compound & symmetry & case & method & remark & result & experiment \\
\hline
WTi$_{3}$Si$_{2}$Ge$_{2}$ & Pmm2, No. 25 & - & GGA-PBE & - & average volume per atom 15.7 Å3/atom & - \\
Ni$_{3}$Pt & Pm-3m, No. 221 & in the Ni$_{3}$Fe lattice & r2SCAN meta-GGA & - & density of states N(E) averaged over approximately E$_{F}$ ± 0.2 eV 1.178 states/eV per atom; spin polarisation in the vicinity of the Fermi level -73.81 %; maximum spin magnetic moment on a single atom 0.765 μB & - \\
LuYO3 & P3m1 & +0.5% uniaxial strain along [11-20] & GGA-PBEsol & doubtful & d$_{max}$ from Lu to its first coordination shell 2.214 Å & - \\
Ge$_{2}$TeSe & - & nanosheet, uniaxial strain of +2% parallel to the shortest primitive vector & DFT-LDA & - & electron affinity χ 3.99 eV & - \\
InAlP$_{2}$ & R3m, No. 160 & (0001) biaxial strain, ε = +2% & HSE03 & - & theoretical E$_{g}$ (direct) 1.754 eV & Al0.5In0.5P (alloy, F-43m): smallest direct gap 2.61 eV (film, 6e+17 carriers per cm³, p-type cladding layer in laser structure, photoreflectance) \\
Al$_2$GaInO$_6$ & #146 & -1.5% uniaxial deformation along [11$\bar{2}$0] & GGA-PBE & - & average volume per atom 9.9 Å3/atom & - \\
Ge$_{2}$SSe & Pmn2$_{1}$, No. 31 & (010)-plane biaxial strain: -1.5%, cell clamped out of plane & GLLB-SC & - & m$_{e}$* 0.30 m0 & - \\
GeSiO$_{4}$ & Fmmm, No. 69 & - & r2SCAN+rVV10 & - & theoretical E$_{g}$ 4.26 eV & - \\
Hf$_{2}$ZrGe$_{2}$O$_{10}$ & R3m, No. 160 & - & GGA-PBEsol & - & m$_{e}$* 0.75 m0 & - \\
Ni$_{2}$GeSi & P2$_{1}$/m, No. 11 & (100) biaxial strain, ε = +0.8% & DFT-LDA & - & density of states N(E) averaged over approximately E$_{F}$ ± 0.2 eV 0.299 states/eV per atom & - \\
Hf$_{3}$Zr$_{2}$Se$_{10}$ & P-3m1, No. 164 & (0001) biaxial strain, ε = +1% & MACE-MPA-0+D3(BJ) (machine-learned potential) & without LO-TO splitting & maximum zone-center phonon frequency (no LO-TO splitting) 226 cm⁻¹ & - \\
wurtzite InSb & - & initial structure: wurtzite & vdW-DF-C09 & - & average volume per atom 35.3 Å3/atom & InSb (F-43m): volume 33.85 Å³/atom (diffraction) \\